Computed values

Q: What does BEEF-vdW give for spinel CoCr2O4 [Fd-3m]?
A: The V/N is 10.7 A^3/atom.
Experimentally, it has a volume of 10.34 Å³/atom (diffraction).

Task: estimate the DFT (PBE) result for NaCl-type cesium fluoride.
Answer: V/N 28.6 A^3/atom
Measurements on it find a volume of 27.11 Å³/atom (diffraction).

Task: estimate the revTPSS result for B20 PtAl [P213].
Answer: lattice constant a 4.868 angstrom
Experimentally, it has a = 4.864 Å (FeSi type (B20)).

Task: estimate the hybrid DFT (HSE06) result for spinel zinc ferrite [Fd-3m] (remark: without LO-TO splitting).
Answer: ω_max(Γ) 679 cm^-1
In experiments on it, the highest zone-centre phonon is 647 cm⁻¹ (spinel, 300 K, Raman spectroscopy).

Task: estimate the rev-vdW-DF2 result for α-molybdenum trioxide.
Answer: formation energy from the elements -2.02 eV atom⁻¹
Measurements on it find a formation enthalpy of -745.3 kJ/mol (298 K, Kubaschewski thermochemical tables).

Q: What does RPBE give for europium oxysulfate [C2/c]?
A: The formation energy from the elements is -2.12 eV atom⁻¹.

Q: What does revPBE+D3 give for rock-salt sodium bromide [Fm-3m]?
A: The incompressibility is 23 GPa.
In experiments on it, the bulk modulus is 19.9 GPa (NaCl structure, 298 K, adiabatic).

Q: What does PBE0 give for delta-molybdenum mononitride [P6_3mc]?
A: The net magnetic moment μ is 0.00 μB per atom.

Task: estimate the AM05 result for cesium tin(IV) iodide double perovskite.
Answer: theoretical E_gap 0.34 eV

Q: What does AM05 give for thallium bismuth telluride [R-3m]?
A: The V/N is 34.4 A^3/atom.

Task: estimate the DFT (PBEsol) result for cubic sodium chlorate.
Answer: high-frequency relative permittivity 2.42
Experiment gives it an electronic permittivity of 2.26 (square of refractive index, labelled sodium D line).

Task: estimate the PET-OMATPES (a learned potential that was trained on r2SCAN), at its own relaxed structure and not DFT's result for HfAu3 [Pmmn].
Answer: formation energy from the elements -0.51 eV atom⁻¹

Task: estimate the revPBE+D3 result for α-bismuth niobate.
Answer: V/N 14.0 A^3/atom
Experiment gives it a volume of 13.83 Å³/atom (diffraction).

Task: estimate the DFT (PBE) result for BaSm2ZnO5 [Pnma].
Answer: formation energy from the elements -2.79 eV atom⁻¹

Task: estimate the hybrid DFT (HSE06) result for tetragonal KO2 [I4/mmm].
Answer: local spin moment on O 0.31 Bohr magnetons

Q: What does optB88-vdW give for ErBiW2O9 [Pnma] (remark: 4f levels left out)?
A: The theoretical E_gap is 2.72 eV.